Calculated properties

According to PBEsol, hexagonal Pd2Sn3U (P6/mmm) (remark: not the ground state) has a density of 10.34 g/cm³, a mean distance to the nearest neighbour of 2.849 Å, a lattice constant a of 5.918 Å, a lattice constant c of 4.274 Å and a mean distance from the Sn site to its 8 nearest neighbours of 2.847 Å.
When unstrained SrSnO3 (Pnma) is measured, the optical gap is 4.1 eV (roughly, an indirect gap, at an unstated temperature). At the HSE06 level, orthorhombic strontium stannate (Imma) ((100) in-plane biaxial strain of -2%) shows a calculated band gap of 3.81 eV.
At the LDA level, tetragonal As3Pd4Sr2 (I-4m2) (under 4 GPa) shows a density of states within about 0.2 eV of the Fermi level of 0.471 states/eV per atom.
According to MS2, hexagonal Cu5Pd (P-62m) (remark: doubtful: it includes the strain energy of another functional's geometry) has a formation energy of -0.04 eV per atom.
At the PBEsol+DMFT level, tetragonal Al2CoHfIr2Ti2 (P-4m2) shows a largest lasting moment of a d shell in the paramagnet of 0.371 μB, a largest instantaneous moment of a d shell of 1.578 μB and a mass enhancement of the quasiparticles of 1.280.
According to HSE06+BSE, SbAlO3 (R3m) has a reflectance at 589 nm of 16.12 % and a refractive index at 589 nm of 2.341.
According to HSE06, rhombohedral Mg2O6WYb (R3) (in the Mg2ScWO6 lattice) (remark: 4f levels left out) has a calculated band gap of 5.00 eV.
According to PBEsol, tetragonal Li5PTe (P4/mmm) (in the Li5PSe lattice) has an elastic Debye temperature of 466.1 K.
At the PBEsol+D3(BJ)-ATM level, orthorhombic Na2S2SnTe (Imm2) shows a volume of 30.1 Å³ per atom.
According to PBEsol, monoclinic Ba2InPSb (P21/m) has a formation energy of -0.82 eV per atom.
According to r2SCAN+D3(BJ)-ATM, hexagonal aluminum diboride (P6/mmm) (under uniaxial strain of +2% in the [1-100] direction, other dimensions fixed) has a density of states within about 0.2 eV of the Fermi level of 0.115 states/eV per atom, an energy relative to the unstrained cell of 6.325 meV/atom and a uniaxial stress, positive in tension of 11.68 GPa.
At the LDA level, orthorhombic GaLi2Se4Tl (Aem2) (remark: doubtful: it includes the strain energy of another functional's geometry) shows a formation energy of -0.71 eV per atom.
According to HSE06, K2SBr3Cl3 (Fmm2) has a volume of 29.3 Å³ per atom.
At the HSE06 level, NiAs-type titanium(II) sulfide shows a density of states within about 0.2 eV of the Fermi level of 0.350 states/eV per atom, a mean Fermi velocity of 3.254 10⁵ m/s, a shear modulus (Hill average) of 91.38 GPa, a Young's modulus (Hill average) of 229.6 GPa, an elastic constant C11 of 210.3 GPa and an elastic constant C12 of 130.9 GPa.
According to HSE06, hexagonal hafnium mononitride (P63/mmc) (ε_[0001] = -1.5%, uniaxial) has a density of states within about 0.2 eV of the Fermi level of 0.190 states/eV per atom, an energy relative to the unstrained cell of 4.682 meV/atom and a uniaxial stress, positive in tension of -8.743 GPa.
At the BEEF-vdW level, trigonal CI2Y2 (P-3m1) shows a bulk modulus of 28 GPa.
At the SevenNet-0 (machine-learned potential) level, Ge6SiO8 (F-43m) shows a lowest optical phonon at the zone centre (negative if imaginary) of -127.9 cm⁻¹.
At the PBEsol level, InTe2 (P-3m1) shows a lattice constant a of 4.328 Å, a lattice constant c of 5.431 Å, a density of 6.974 g/cm³ and a mean distance to the nearest neighbour of 2.987 Å.
When CsF (Fm-3m) is measured, the volume is 27.11 Å³/atom (diffraction). At the PBEsol level, rock-salt CsF (Fm-3m) shows a volume of 26.3 Å³ per atom.
At the MACE-MPA-0 (machine-learned potential) level, monoclinic LiNa2S4Sb (C2) shows a formation energy of -0.76 eV per atom.
According to r2SCAN, orthorhombic Ca2Ga3LaPdPt2 (Amm2) (remark: without LO-TO splitting) has a highest zone-center phonon frequency of 229 cm⁻¹.
According to AK13, tetragonal ordered PbS0.4Se0.2Te0.4 (I4mm) has a calculated band gap of 1.49 eV.
In experiments on SrB2S4 (R-3), the volume is 21.93 Å³/atom (diffraction). At the PBEsol level, SrB2S4 (R-3) shows a volume of 21.7 Å³ per atom.
At the PET-OMat-S (machine-learned potential) level, tetragonal Cr8Sn (I4/mmm) shows a lowest optical phonon at the zone centre (negative if imaginary) of -89.61 cm⁻¹.
At the WC level, hexagonal O2SSbZr4 (P-6m2) (remark: doubtful: it includes the strain energy of another functional's geometry) shows a formation energy of -1.77 eV per atom.
At the HSE06 level, hexagonal AgO2Sc (P63/mmc) shows a volume of 13.9 Å³ per atom.
According to r2SCAN, monoclinic MnRu5Sn6 (C2/m) has a volume of 19.7 Å³ per atom.
At the r2SCAN level, tetragonal Al8Cu (I4/mmm) ((001) in-plane biaxial strain of -1%) shows a strain normal to the (001) plane of 0.542 %.
According to HSE06+D3, monoclinic C4H7BrClNS2 (Cc) (under 1 GPa) has a calculated band gap of 3.58 eV.
At the LDA level, tetragonal AlP5Sb4 (I-4m2) (in the In4AlP5 lattice) shows a density of states within about 0.2 eV of the Fermi level of 0.453 states/eV per atom.
At the SevenNet-0 (machine-learned potential) level, rhombohedral Al2Co4CrNi (R-3m) (remark: without LO-TO splitting) shows a highest zone-center phonon frequency of 333 cm⁻¹.
At the PBEsol level, monoclinic Ba2Cu2S5U (C2/m) shows a calculated band gap of 0.00 eV.